Simulation summary

Q: What does r2SCAN give for C54 titanium digermanide?
A: The volume is 15.8 Å³ per atom.
Measurements on TiGe2 (Fddd) find a volume of 15.97 Å³/atom (diffraction).

Q: What does r2SCAN give for Sr2Ca(BO3)2 in C2/c, no. 15?
A: The heat of formation is -3.11 eV per atom.

Task: estimate the r2SCAN result for the (210) facet of RuAs (ruthenium arsenide) in Pnma, no. 62.
Answer: workfunction 4.94 eV

Q: What does r2SCAN+rVV10 give for GaSiO3 in P-31m, no. 162?
A: The heat of formation is -2.50 eV per atom.

Task: estimate the Eliashberg theory (on r2SCAN's linear response, with PBEsol's spin-orbit correction) result for Sr2AuIn3 in Cm, no. 8.
Answer: λ⟨ω²⟩ 41 meV² and logarithmic average phonon frequency ω_log in r2SCAN, including any spin-orbit correction 8.2 meV

Task: estimate the HSE06 result for Sr2H2Te in I4/mmm, no. 139.
Answer: calculated E_gap 2.41 eV

Q: What does r2SCAN give for pyrochlore Lu2V2O7?
A: The magnetic moment per atom is 0.18 Bohr magnetons per atom.
Experiment gives it a net moment of 0.176 μB/atom (at 5 K, by magnetisation measurements, on a polycrystal).

Task: estimate the r2SCAN result for Ag2HgGeSeS3 in Cm, no. 8.
Answer: magnetic moment per atom 0.00 Bohr magnetons per atom